Simulation summary

Within DFT (r2SCAN), Hf3Ti2N6 (P63/mmc, No. 194) is found to have an average volume per atom of 11.8 Å³ per atom.
Within r²SCAN+rVV10, Na2TeO3 (sodium tellurate(IV)) (P21/c, No. 14) is found to have an average volume per atom of 14.0 Å³ per atom. When it is measured, the volume is 14.67 Å³/atom (diffraction).
Within DFT (r2SCAN), ZnAl2SnN4 (I-4) is found to have an average volume per atom of 11.8 Å³ per atom.
Within r²SCAN+rVV10, Mo13N24 (P-6m2, No. 187) is found to have an average volume per atom of 9.5 Å³ per atom.
Y2BeTe4 (Pnma, No. 62) was studied in r²SCAN+rVV10, where its average volume per atom equals 32.1 Å³ per atom.
Bi2(SeO4)3 (R-3, No. 148) was studied in DFT (r2SCAN), where its average volume per atom equals 18.8 Å³ per atom.
Within DFT (r2SCAN), ZnSc3GaAl2O10 (P2/m, No. 10) is found to have an average volume per atom of 10.7 Å³ per atom.
Within DFT (r2SCAN), Sc6Cu16Al7 (Fm-3m, No. 225) is found to have an average volume per atom of 14.5 Å³ per atom.
Within DFT (r2SCAN), Co8Zn3Ge5 (Pm-3m, No. 221) is found to have an average volume per atom of 11.6 Å³ per atom.
Within optB88-vdW, 3R-tantalum disulphide (R3m, No. 160) is found to have an average volume per atom of 19.8 Å³ per atom. Experimentally, TaS2 (Fmm2) has a volume of 35.06 Å³/atom (diffraction).
Within DFT (r2SCAN), W3Ni2N (P4132, No. 213) is found to have an average volume per atom of 12.1 Å³ per atom.
Ti3GaAlC2 (P3m1) was studied in DFT (r2SCAN), where its average volume per atom equals 13.6 Å³ per atom.